Measurements on CdTe (F-43m) find a volume of 34.01 Å³/atom (diffraction).
Task: estimate the LDA result for rock salt cadmium(II) telluride (Fm-3m).
Answer: volume 26.6 Å³/atom

Q: What does r2SCAN+SOC give for BaSrHfS4 (Cmmm) (remark: doubtful)?
A: The mean electron effective mass is 0.27 m_e.

Task: estimate the PBEsol result for a (11-20) slab of Pt<sub>2</sub>AgB (R3m) (d<sub>slab</sub> = 7.6 Å).
Answer: work function 5.15 eV

Task: estimate the vdW-DF3-opt2 result for a (110) slab of Pt<sub>4</sub>Ag (I4/m) (d<sub>slab</sub> = 13.3 Å).
Answer: work function 5.62 eV

Task: estimate the mBEEF result for NaLiTa<sub>2</sub>S<sub>4</sub> (P-3m1) (remark: doubtful: it includes the strain energy of another functional's geometry).
Answer: formation energy -1.28 eV/atom

Task: estimate the PBEsol result for a v<sub>O</sub><sup>0</sup> center (site 1 of 6) in TaNbO<sub>5</sub> (C2) (28-site supercell, all Δμ = 0 relative to the elemental phases).
Answer: formation energy 6.50 eV

Q: What does rev-vdW-DF2 give for a v<sub>Sn</sub><sup>0</sup> center (9-fold site) in Pd<sub>2</sub>Sn (P-62m) (calculated in a cell of 27 atoms)?
A: The density of states within about 0.4 eV of the Fermi level is 0.416 states/eV per atom.

Task: estimate the PET-OMat-S (machine-learned potential) result for a (0001) slab of CoAl<sub>3</sub> (P6<sub>3</sub>/mmc) (d<sub>slab</sub> = 11.2 Å).
Answer: surface energy 1.29 J/m2

Q: What does MACE-MPA-0 (machine-learned potential) give for MnAu<sub>4</sub>Ag (P4/mmm) (remark: not the ground state)?
A: The volume is 17.8 Å³/atom.

When AgCuS (room-temperature orthorhombic (beta), Cmc21) is measured, the band gap is 0.9 eV (optical diffuse reflectance).
Task: estimate the sX-LDA result for copper silver sulfide (AgCuS) (Pnma).
Answer: calculated smallest direct gap 1.106 eV

Q: What does r2SCAN give for YRhInGa<sub>4</sub> (P4/mmm)?
A: The lattice constant a is 4.396 Å and the lattice constant c is 6.834 Å.

Q: What does PBEsol give for a B<sub>i</sub><sup>0</sup> center in Mg<sub>3</sub>Pt<sub>3</sub>In<sub>2</sub> (P6<sub>3</sub>/mcm) (calculated in a cell of 32 atoms)?
A: The density of states within about 0.4 eV of the Fermi level is 0.341 states/eV per atom.

Task: estimate the r2SCAN result for Sb substituting for Rh in Ca3CoRhO6 (R-3c) (1 in 4) (remark: doubtful: the run may have ended in a false, metastable or unconverged electronic or spin state).
Answer: density of states within about 0.4 eV of the Fermi level 0.351 states/eV per atom and spin polarisation near the Fermi level -82.22 %

Task: estimate the LDA result for a (100) slab of BaZn<sub>2</sub>AlGe (I4mm) (d<sub>slab</sub> = 8.9 Å).
Answer: density of states within about 0.2 eV of the Fermi level 0.467 states/eV per atom

Task: estimate the HSE06 result for a (100) slab of WPd<sub>2</sub> (Immm) (d<sub>slab</sub> = 6.9 Å).
Answer: density of states within about 0.2 eV of the Fermi level 0.524 states/eV per atom

Task: estimate the MACE-MPA-0+D3(BJ) (machine-learned potential) result for an Ag<sub>Sn</sub> center in 4H-tin(IV) sulfide (1 of 8 replaced).
Answer: substitution energy 3.11 eV

Q: What does rev-vdW-DF2 give for I substituting for Se in NbMoS3Se (P1) (1 in 6) (remark: doubtful: it includes the strain energy of another functional's geometry)?
A: The substitution energy is 0.04 eV.

Q: What does TM give for a v<sub>In</sub><sup>0</sup> center in InGa<sub>3</sub>AlN<sub>5</sub> (Imm2) (50-site supercell, all Δμ = 0 relative to the elemental phases) (remark: doubtful: it includes the strain energy of another functional's geometry)?
A: The formation energy is 5.25 eV.

Q: What does HSE06 give for the (100) surface of KBH4 (P42/nmc) (9.3 Å film)?
A: The calculated smallest direct gap is 6.493 eV.

Task: estimate the LDA result for InGaAl2S6 (R3, rhombohedral).
Answer: hole mass (harmonic mean over directions) 0.617 m_e, shear modulus (Hill average) 44.79 GPa, Young's modulus (Hill average) 116.6 GPa, highest zone-centre vibration of the computed cell 389.2 cm⁻¹, energy of mixing from InAlS3 and GaAlS3 in the R3c structure 4.701 meV/atom and Poisson's ratio (Hill average) 0.302

Task: estimate the r2SCAN result for Pb<sub>6</sub>TeSe<sub>3</sub>Br<sub>4</sub> (P1).
Answer: mean electron effective mass 0.30 m_e

Q: What does HSE06+D3 give for Si<sub>3</sub>GeS<sub>4</sub> (C2)?
A: The density is 2.377 g/cm³, the mean distance to the nearest neighbour is 2.151 Å, the lattice constant a is 5.189 Å, the lattice constant b is 15.04 Å, the lattice constant c is 5.188 Å and the β of the conventional cell is 100.2 °.

Q: What does HSE06+D3(BJ) give for an ultrathin sheet of ZrTeHI (R3m) (N = 2 layers)?
A: The calculated smallest direct gap is 1.301 eV and the hole mass (harmonic mean over directions) is 0.612 m_e.

Q: What does HSE06 give for a (10-10) slab of Cs<sub>4</sub>RbCuSb<sub>2</sub> (R-3m) (d<sub>slab</sub> = 9.1 Å)?
A: The ionization energy is 1.49 eV.